| compound | symmetry | case | method | E$_{form}$ [eV per atom] | observed |
|---|---|---|---|---|---|
| ZnAuHfLi | No. 216 | - | DFT (r2SCAN) | -0.40 | - |
| bismuth triborate (BiB$_3$O$_6$) | No. 15 | non-spin-polarized | DFT (r2SCAN) | -2.27 | - |
| LaAgH3 | Pm-3m | - | DFT (r2SCAN) | -0.21 | - |
| Ga$_7$Zn$_2$Pd$_4$Li$_5$ | No. 164 | - | DFT (r2SCAN) | -0.45 | - |
| Sc$_4$C$_3$ | No. 220 | - | hybrid DFT (HSE06) | -0.59 | - |
| CuTh$_2$Si$_3$ | No. 187 | - | DFT-PBEsol | -0.74 | - |
| Ag$_3$Cs$_2$I$_7$ | No. 6 | - | r2SCAN+rVV10 | -0.72 | - |
| Ru$_2$LaSi$_2$ | No. 139 | - | DFT (r2SCAN) | -0.94 | - |
| BaNb6S8 | P-3 | - | r2SCAN+rVV10 | -1.42 | - |
| osarsite (OsAsS) | - | - | DFT-PBEsol | -0.42 | - |
| AlGaCaAs$_2$ | No. 160 | - | r2SCAN+rVV10 | -0.81 | - |
| RbTeO$_2$F | No. 11 | - | DFT (r2SCAN) | -1.72 | - |
| NaPF6 | P1 | - | r2SCAN+rVV10 | -2.97 | - |
| Y3Sc2Si3 | P63/mcm | - | DFT (r2SCAN) | -0.79 | - |
| InLi$_4$NaO$_4$ | No. 12 | - | r2SCAN+rVV10 | -1.94 | - |
| NaCl-type terbium monosulfide | - | - | DFT (r2SCAN) | -2.30 | - |
| CsRbCoH5 | P21/m | - | DFT (r2SCAN) | -0.20 | - |
| Sn2AsP | R3m | - | rev-vdW-DF2 | 0.01 | - |
| Ca2TiGeO6 | P21/c | - | DFT (r2SCAN) | -2.96 | - |
| AgPdLiSb | No. 216 | - | DFT (r2SCAN) | -0.39 | - |
| Ta$_3$CsTe$_3$ | No. 63 | - | r2SCAN+rVV10 | -0.51 | - |
| NaI$_2$O$_4$F$_3$ | No. 12 | - | DFT (r2SCAN) | -1.12 | - |
| MoNbO$_5$Cl | No. 8 | - | r2SCAN+rVV10 | -2.26 | - |
| Lu$_3$Si$_5$ | No. 189 | - | DFT (r2SCAN) | -0.63 | - |
| BaSiN2 | Cmce | - | r2SCAN+rVV10 | -1.45 | - |
| OsMgSc$_2$ | No. 123 | - | DFT (r2SCAN) | -0.37 | - |
| zinc-blende boron phosphide | - | - | r2SCAN+rVV10 | -0.49 | formation enthalpy -115 kJ/mol (give or take 0.024, from β-rhombohedral boron and white phosphorus, at 298 K, by fluorine combustion calorimetry) |
| Y2C electride | R-3m | - | r2SCAN+rVV10 | -0.43 | - |
| Ga$_2$SrI$_4$ | No. 12 | - | r2SCAN+rVV10 | -0.99 | - |
| BiAcTe$_4$ | No. 129 | - | r2SCAN+rVV10 | -0.89 | - |
| LaTaON2 | Pmc21 | - | DFT (r2SCAN) | -2.24 | - |
| CaSiBr | No. 187 | - | r2SCAN+rVV10 | -1.26 | - |